Simulation summary

MGGAC run on BeMgSnSiP₄ (I4̄) finished: mean electron mass = 0.34 m_e
HSE06 run on Rh₂NiAl (P4/mmm) finished: energy of formation = -0.63 eV/atom
r²SCAN run on In₆AlP₆Sb (R3m) finished: bulk modulus = 65 GPa
HSE06 run on Ge₇Si (Cm) finished: calculated band gap = 0.86 eV
LDA run on KIBr2 (R-3m) finished: hole mass (harmonic mean over directions) = 1.528 m_e, elastic constant C11 = 9.99 GPa, elastic constant C12 = 11.95 GPa, elastic constant C13 = 15.21 GPa, elastic constant C33 = 33.66 GPa
LDA run on zirconium(IV) sulfide (P6₃mc), uniaxial [112̄0] strain of +3% finished: volume = 21.9 Å³/atom
HSE06 run on Na₅InO₄ (C2/m) finished: elastic Debye temperature = 384.4 K
PBEsol run on ScGe₂NbO₈ (I4̄) (remark: without LO-TO splitting) finished: top optical phonon = 776 cm-1
LDA run on SrCaMgP2 (Cmc21) finished: volume = 23.4 Å³/atom
PBEsol run on K5H4Cl (Immm), on the lattice of Rb5H4Cl (remark: without LO-TO splitting) finished: top optical phonon = 620 cm-1
r2SCAN+SOC run on LuPdCuSn (F4̄3m) finished: volume = 17.9 Å³/atom
HSE06 run on cadmium metaarsenate (P3̄1m), in the unit cell of MgAs₂O₆ finished: calculated band gap = 4.68 eV
r²SCAN run on columbite titania finished: density = 4.325 g/cm³, mean distance to the nearest neighbour = 1.869 Å, lattice constant a = 4.545 Å, lattice constant b = 5.513 Å, lattice constant c = 4.894 Å, mean distance from the Ti site to its 7 nearest neighbours = 2.136 Å; vs measured: density 4.39 g/cm³ (srilankite), a = 4.531, b = 5.501, c = 4.906 Å (powder, on the paper's own axes)
MS2 run on Sc₂HfCu (P4/mmm) (remark: doubtful: it includes the strain energy of another functional's geometry) finished: energy of formation = -0.09 eV/atom
r2SCAN+rVV10 run on NiBi₂ (C2/m) finished: density of states within about 0.2 eV of the Fermi level = 0.437 states/eV per atom
CHGNet 0.3.0 (machine-learned potential) run on AuAgCl6 (R-3), -1.5% biaxial strain in the (0001) plane finished: volume = 24.3 Å³/atom
PBEsol run on Tl3BiS4 (I4/mmm) finished: bulk modulus = 54 GPa
SOGGA run on CaGa₂P₂O₇ (R32) finished: mean electronic relative permittivity = 3.195, long-wavelength refractive index (mean over directions) = 1.788, birefringence (extraordinary less ordinary index) = -0.075
SCAN run on SnHfSSe3 (P3m1) finished: hole mass (harmonic mean over directions) = 0.292 m_e
r²SCAN run on KRhS₂ (R3̄m) (remark: without LO-TO splitting) finished: top optical phonon = 327 cm-1
PET-OMAD-S (machine-learned potential) run on Ga₇P₃As₄ (R3m) finished: elastic constant C44 = 35.12 GPa, Poisson's ratio (Hill average) = 0.259, Vickers hardness (empirical estimate) = 6.064 GPa, longitudinal speed of sound in a polycrystal = 5.048 km/s, transverse speed of sound in a polycrystal = 2.879 km/s, elastic Debye temperature = 342.2 K
HSE06 run on V3Si (P4/mmm) finished: volume = 12.8 Å³/atom; vs measured: V3Si (Pm-3n): volume 13.24 Å³/atom (diffraction)
PBEsol run on MoAlB4 (Immm) finished: phonon-limited resistivity at 300 K = 28.4 μΩ cm
PBEsol run on BaPdS₂O₆ (C2/c) finished: volume = 16.1 Å³/atom
r²SCAN run on Ir₂Rh₂Cu (Cm), 5 GPa finished: lowest optical phonon at the zone centre (negative if imaginary) = 147.6 cm⁻¹
r2SCAN+SOC run on Sc2Zr3Zn2 (R3m) (remark: doubtful: the average over energy may be far from the value at the Fermi level itself, and can even change the other way) finished: density of states within about 0.2 eV of the Fermi level = 0.509 states/eV per atom
PBE0 run on NbPtTl (F4̄3m) finished: calculated smallest direct gap = 1.774 eV
r²SCAN run on RhAsSe (P2₁3), +1.5% (111) biaxial strain, out-of-plane dimension fixed finished: mean distance to the nearest neighbour = 2.460 Å, shortest distance from Se to its first shell of neighbours = 2.441 Å, longest distance from Se to its first shell of neighbours = 2.557 Å
MACE-MPA-0 (machine-learned potential) run on Pd₇Sn (Fm3̄m) finished: lowest optical phonon at the zone centre (negative if imaginary) = 65.58 cm⁻¹
r²SCAN run on Hf₂RhPt₃ (P4mm) finished: energy of formation = -0.96 eV/atom
PBEsol run on 3R-tungsten disulphide, strained +4.5% in shear between [112̄0] and [0001] finished: calculated band gap = 1.09 eV; vs measured: unstrained WS2 (3R, R3m): optical gap 2.07 eV
PBEsol run on La2Pt2O3N (Fmmm) finished: energy of formation = -1.54 eV/atom